Computed values

LDA gives tetragonal Ag (I4/mmm) an atomic volume of 16 A^3/atom. Experiment gives Ag (Fm-3m) a volume of 17.05 Å³/atom (293 K, diffraction). PBE predicts that HfTiO4 (Pmn21) (at 10 GPa) (remark: doubtful) has a me* of 1.47 m_e. r2SCAN+D3(BJ) predicts that orthorhombic CsGe3P3 (Pmc2_1) has a computed band-gap energy of 0.9 eV. LDA predicts that MoNiSi4 (R-3m) (remark: doubtful: it includes the strain energy of another functional's geometry) has a formation energy from the elements of -0.2 eV/atom. SevenNet-l3i5 (machine-learned potential) gives tetragonal YSc2InN4 (I-4m2) (+2.25% equibiaxial strain in (001), other strain components zero) an E_strain of 14.86 meV/atom and an average in-plane normal stress (+ tensile, − compressive) of 7.776 GPa. MACE-MPA-0 (machine-learned potential) gives Cd2SSe (P-4m2) (+1.2% shear strain between [100] and [001]) an E_strain of 0.262 meV/atom and a shear stress τ of 0.249 GPa. rSCAN predicts that cubic Rb2BiNbO6 (Fm-3m) (remark: doubtful) has an orientationally averaged effective hole mass (harmonic average) of 1.444 m_e. PET-MAD-S 1.6 (machine-learned potential) predicts that rhombohedral PbCdSe2 (R-3m) has an atomic volume of 26 A^3/atom. PBEsol predicts that tetragonal ordered Cd0.2Zn0.8S (I-4m2) has an atomic volume of 20 A^3/atom. PBE+D3(BJ) gives trigonal ordered W0.25Mo0.75SSe (P3m1) ((0001) plane strained biaxially by +2.4%) a strain along the (0001) plane normal of -0.852 %. MACE-MPA-0 (machine-learned potential) gives rhombohedral Zn7S4Se3 (R3m) ((0001) plane strained biaxially by +0.8%) an atomic volume of 22 A^3/atom. PBE gives ScInN2 (Pm) a me* of 0.35 m_e. PET-MAD-S 1.6 (machine-learned potential) gives trigonal ordered In0.5Ga0.5P0.5As0.5 (P3m1) an atomic volume of 24 A^3/atom. PBE predicts that rhombohedral ZnSiN2 (R3m) has a lattice parameter along the a axis of 3.086 Å, a length of lattice vector c of 15.69 Å, a density of 4.678 g/cm³ and a mean nearest-neighbour distance of 1.790 Å. PET-OMAD-S (machine-learned potential) predicts that monoclinic SnGe2Se3 (Cm) has an atomic volume of 24 A^3/atom. r2SCAN+D3(BJ)-ATM predicts that β-InSe (P6_3/mmc) ((0001) plane strained biaxially by -3%) has an orientationally averaged effective hole mass (harmonic average) of 0.318 m_e, an E_strain of 15.22 meV/atom and an average in-plane normal stress (+ tensile, − compressive) of -2.852 GPa. Measurements on unstrained InSe (gamma-rhombohedral, R3m) find a hole mass of 0.17 m_e (along c, quoted measured value from earlier work).